Hf(H2PO4)(PO4)·2H2O (P21): theory against experiment

Volume. Calculations give 11.1 Å³/atom with r2SCAN+rVV10. Experiment gives 11.38 Å³/atom (diffraction).